1. WAsBr, atomically thin sheet, -0.5% in-plane biaxial strain: PW91 calculated E$_g$ 0.00 eV
2. InSb (P6$_3$mc), constrained to the GaSb lattice: r2SCAN calculated E$_g$ 0.91 eV; vs measured: unstrained InSb (sphalerite, F-43m): band gap = 0.18 eV (at Γ)
3. AgCd$_2$CCl (P4/mmm), +2.25% shear, axes [100] and [001]: LAK calculated E$_g$ 1.19 eV
4. RbZrFeAs$_2$ (I$\bar{4}$m2), AFM stacking of FM (110) layers: PBEsol calculated E$_g$ 0.00 eV
5. W$_2$Nb$_2$Se$_7$Te (Pm), (001) plane strained biaxially by -1.5%: r2SCAN+D3(BJ) calculated E$_g$ 0.00 eV
6. In$_3$AlN$_4$ (Pc), (001) plane strained biaxially by -1%: PBEsol+D3 calculated E$_g$ 0.58 eV
7. LiInO$_2$ (P6$_3$/mmc): GW (G0W0 from PBEsol) calculated E$_g$ 3.24 eV; vs measured: LiInO2 (tetragonal, I41/amd): band gap = 4.0 eV (powder, UV-vis diffuse reflectance)
8. AlGe$_2$TaO$_6$ (Fm$\bar{3}$m), P = 5 GPa: r2SCAN+rVV10 calculated E$_g$ 2.35 eV
9. InGa$_2$Sb$_2$As (P3m1), P = 6 GPa: GW (G0W0 from PBE) calculated E$_g$ 0.73 eV
10. MnCoPd$_3$Fe$_3$ (P$\bar{4}$m2): r2SCAN calculated E$_g$ 0.00 eV
11. SnGeSe2 (R-3m), +1% biaxial strain in the (0001) plane, other dimensions held: PBEsol+SOC (remark: doubtful: the gap is so narrow that the bands may be crossed or inverted) calculated E$_g$ 0.11 eV
12. Nb$_2$O$_5$ (P2/m): PBE0@PBE calculated E$_g$ 4.21 eV; vs measured: band gap = 3.1 eV (monoclinic, powder, diffuse reflectance spectroscopy)
13. LiSbSe$_2$ (I4$_1$/amd), +1.5% equibiaxial strain in (100), other strain components zero: PBEsol calculated E$_g$ 0.00 eV
14. Li3Sb (Fm-3m), on the lattice of Li3Bi: PBEsol calculated E$_g$ 0.67 eV; vs measured: unstrained Li3Sb (β, Fm-3m): band gap = 1.25 eV
15. In2GaAlN4 (Cm), +2% biaxial strain in the (001) plane: PBE calculated E$_g$ 0.69 eV
16. BiIr2NbS8 (Pmn2_1, no. 31), -2% (001) biaxial strain: PBE0 calculated E$_g$ 1.56 eV
17. Li$_3$Ag$_2$F$_5$ (Immm), (001) plane strained biaxially by -1.6%: r2SCAN calculated E$_g$ 1.20 eV
18. Mg$_7$ZnO$_8$ (Cmmm), [100] axis strained uniaxially by -1.5%: LDA calculated E$_g$ 3.81 eV
19. GaSbO$_4$ (P3$_1$21): LDA calculated E$_g$ 2.05 eV
20. 2H delafossite AgAlO$_2$, (0001) plane strained biaxially by +1.5%: WC calculated E$_g$ 1.51 eV; vs measured: AgAlO2 (Pna21): optical gap = 2.8 eV (give or take 0.1, at an unstated temperature, by diffuse reflectance, on a powder)
21. Al2SiO5 (Cmcm): PBE0@PBE calculated E$_g$ 8.40 eV; vs measured: Al2SiO5 (Pnma): band gap = 9.1 eV (single crystal, XPS valence edge plus core-level electron energy loss onset)
22. AgF$_2$H (R$\bar{3}$m): revPBE+D3(BJ) calculated E$_g$ 1.85 eV
23. Al$_3$PAsSb (Cm), (001) plane strained biaxially by +1.5%: PBE calculated E$_g$ 0.95 eV
24. CaSn3O4, sheet: PBE calculated E$_g$ 1.80 eV
25. Hg$_2$Sn$_2$SeTe$_3$ (P4/mmm), constrained to the Pb$_2$Sn$_2$SeTe$_3$ lattice: WC calculated E$_g$ 0.00 eV
26. Ti$_2$V$_3$MoN$_6$ (P3m1): vdW-DF-cx calculated E$_g$ 0.00 eV
27. cubic spinel Ge$_3$N$_4$: optB86b-vdW calculated E$_g$ 2.26 eV
28. Ga$_3$P$_2$Sb (P3m1), constrained to the In$_3$P$_2$Sb lattice: r2SCAN+D3(BJ) calculated E$_g$ 0.00 eV; vs measured: Ga3P2Sb (alloy, F-43m): band gap = 1.65 eV (film)
29. MgCdAs$_2$O$_7$ (C2): HSE06@PBE calculated E$_g$ 4.06 eV
30. wurtzite ZnSe (P6$_3$mc): PBE calculated E$_g$ 1.21 eV; vs measured: band gap = 2.8 eV (wurtzite)
31. Mo$_3$TaS$_6$Se$_2$ (P3m1), (0001) plane strained biaxially by -3%: PBE calculated E$_g$ 0.00 eV
32. WMoSe4 (P-6m2), -1.2% biaxial strain in the (0001) plane: LDA calculated E$_g$ 0.79 eV; vs measured: Mo0.5W0.5Se2 (monolayer, P63/mmc): optical gap = 1.63 eV (monolayer, 12 K, photoluminescence)